BaAg2SnSe4 (I222): calculated and measured properties

### Debye temperature
| source | value | notes |
|---|---|---|
| r2SCAN+rVV10 | 176 K | calculated |
| measured | 160 K | polycrystal, calorimetric, Cp/T against T^2 |

### Transverse speed of sound
| source | value | notes |
|---|---|---|
| r2SCAN+rVV10 | 1.6 km/s | calculated |
| measured | 1444 m/s, or 1.444 km/s | - |

### Volume
| source | value | notes |
|---|---|---|
| PET-MAD-S 1.6 (machine-learned potential) | 28.51 Å³/atom | calculated |
| PET-OMAD-S (machine-learned potential) | 27.2 Å³/atom | calculated |
| MACE-MPA-0+D3(BJ) (machine-learned potential) | 27.13 Å³/atom | calculated |
| DFT-r2SCAN | 28.62 Å³/atom | calculated |
| PET-OMat-S (machine-learned potential) | 29.52 Å³/atom | calculated |
| r2SCAN+rVV10 | 27.78 Å³/atom | calculated |
| HSEsol | 27.48 Å³/atom | calculated |
| DFT-PBE | 29.52 Å³/atom | calculated |
| DFT-PBEsol | 27.19 Å³/atom | calculated |
| measured | 27.81 Å³/atom | 298 K, diffraction |

### Band gap
| source | value | notes |
|---|---|---|
| optB88-vdW | 0.23 eV | calculated |
| PBE0 | 1.39 eV | calculated |
| DD-RSH-CAM with spin-orbit coupling | 1.41 eV | calculated |
| DFT-PBE | 0.19 eV | calculated |
| HSEsol | 0.81 eV | calculated |
| DFT-PBEsol | 0.00 eV | calculated |
| DFT-r2SCAN | 0.50 eV | calculated |
| PW91 | 0.17 eV | calculated |
| DFT-HSE06 | 0.87 eV | calculated |
| HSE06@PBE | 0.92 eV | calculated |
| r2SCAN+rVV10 | 0.38 eV | calculated |
| measured | 1.42 eV | orthorhombic |

### Longitudinal speed of sound
| source | value | notes |
|---|---|---|
| r2SCAN+rVV10 | 3.12 km/s | calculated |
| measured | 2736 m/s, or 2.736 km/s | - |

### Density
| source | value | notes |
|---|---|---|
| DFT-PBEsol | 5.963 g/cm³ | calculated |
| r2SCAN+rVV10 | 5.89 g/cm³ | calculated |
| DFT-r2SCAN | 5.71 g/cm³ | calculated |
| HSEsol | 5.95 g/cm³ | calculated |
| DFT-PBE | 5.538 g/cm³ | calculated |
| measured | 5.941 g/cm³ | orthorhombic, X-ray density |
| measured | 5.88 g/cm³ | orthorhombic, X-ray density |

### Lattice thermal conductivity at 300 K
| source | value | notes |
|---|---|---|
| r2SCAN+rVV10 | 0.53 W/(m K) | calculated |
| measured | 0.5 W/(m K) | thermal conductivity, 300 K, total thermal conductivity |